Calculations on Th2Ni3P4 (P-4m2) with r²SCAN yield an average volume per atom of 16.2 Å³/atom.
With GGA-PBE, we obtain for ilmenite-type LiAsO3 (R-3) an average volume per atom of 10.0 Å³/atom. In experiments on it, the volume is 9.48 Å³/atom (diffraction).
With r2SCAN+rVV10, we obtain for Ag<sub>5</sub>Ba (P6/mmm) an average volume per atom of 22.1 Å³/atom. Experimentally, it has a volume of 21.94 Å³/atom (diffraction).
Calculations on CsBe2F5 (P4132) with r2SCAN0 yield an average volume per atom of 15.2 Å³/atom. Experimentally, it has a volume of 15.62 Å³/atom (diffraction).
With GGA-PBE, we obtain for Sn<sub>2</sub>Au<sub>7</sub>Rb<sub>4</sub> (R-3m) an average volume per atom of 31.7 Å³/atom. As measured, it has a volume of 29.88 Å³/atom (diffraction).
Calculations on NiNa<sub>3</sub>F<sub>6</sub> (C2/m) with r2SCAN+U yield an average volume per atom of 12.3 Å³/atom. When NiNa3F6 (P21/c) is measured, the volume is 12.11 Å³/atom (diffraction).
Calculations on ZnS<sub>2</sub>O<sub>7</sub> (P2<sub>1</sub>/c) (no spin) with r²SCAN yield an average volume per atom of 14.6 Å³/atom.
Calculations on NiNbAs<sub>2</sub> (Pnma) with r²SCAN yield an average volume per atom of 15.4 Å³/atom. In the lab, it shows a volume of 15.42 Å³/atom (diffraction).